Li2SnS3 (#15) was studied in r2SCAN+rVV10, where its volume equals 18.0 Å³ per atom. When it is measured, the volume is 18.06 Å³/atom (296 K, diffraction).
TcSi7O16 (#1) was studied in r2SCAN0, where its calculated band gap equals 4.19 eV.
SrZn2As2 (#164) was studied in r²SCAN, where its formation energy equals -0.82 eV per atom.
The (001) surface of TmTaGe (P4/nmm) was studied in r²SCAN, where its work function equals 2.34 eV.
Within r²SCAN, the (10-10) surface of Zr7Pt3 (P63mc) is found to have an adsorption energy of whole H2S in r2SCAN of -1.08 eV.
Within r²SCAN, ordered Ba0.5Sr0.5TiO3(211) (#225) (remark: the crystal distorts in a learned potential) is found to have a semilocal ionisation energy of 6.25 eV and a semilocal electron affinity of 4.05 eV.
Within r²SCAN, KSbO3-type Bi3Ru3O11 is found to have a calculated band gap of 0.00 eV.
Zr5Rh2In4(100) (#55) was studied in r²SCAN, where its surface energy equals 1.59 J/m².
ordered NiGe0.125Si0.875(01-1) (#2) (nonmagnetic calculation) was studied in r²SCAN, where its work function equals 4.67 eV.
A V_N^0 center in W5N6 (#193) was studied in r²SCAN, where its change of the net moment by a vacancy equals 0.00 μB.
Within the study of adsorption in HSE06+D4 (starting from r2SCAN's structures), Hf4GaC2(130) (#63) is found to have an adsorption energy of O by HSE06+D4 of -2.94 eV.
Within r2SCAN+rVV10, LaScAu(001) (#129) is found to have a surface energy of 1.06 J/m².
Within r2SCAN+U, PbNi2F6 (P-31m) is found to have a formation energy of -2.39 eV per atom.
Within r²SCAN, Ca2Al3Si(20-25) (#166) is found to have a surface energy of 0.98 J/m².
HfAu2Zn(111) (#225) was studied in r²SCAN, where its work function equals 4.77 eV.
The (110) surface of Pr3Si6N11 (P4bm) was studied in DD-RSH-CAM, as a correction to r2SCAN+rVV10 (remark: 4f levels left out), where its ionisation energy by DD-RSH-CAM equals 4.24 eV and its electron affinity by DD-RSH-CAM equals -0.41 eV.
Within r²SCAN, Sr5Sn2N6(11-2) (#15) is found to have a surface energy of 0.72 J/m².
Ba15MgSn8O32 (#8) was studied in r2SCANh, where its calculated band gap equals 4.23 eV.
RaSrTi2O6 (#123) (face: (1 0 0)) was studied in a search for surface states (r2SCAN), where its calculated part of the gap that surface states fill equals 1.40 eV, its calculated reach of filled surface states into the gap equals 1.23 eV and its calculated reach of empty surface states into the gap equals 0.18 eV.
Within r²SCAN, CrAs(10-10) (#194) is found to have a surface energy of 1.38 J/m².
Within r2SCAN+rVV10, Ag16In15NbTe24Se8 (P1) is found to have a volume of 31.8 Å³ per atom.
CaYZn10 (#47) was studied in r²SCAN, where its bulk modulus equals 82 GPa.
Within r²SCAN, WNi6Zn (#65) (remark: the magnetic order is undecided) is found to have a magnetic moment of 0.09 μB per atom.
β-ZrSi was studied in RPA on RPBE's orbitals, for r2SCAN's lowest face, where its surface energy by the RPA equals 1.85 J/m².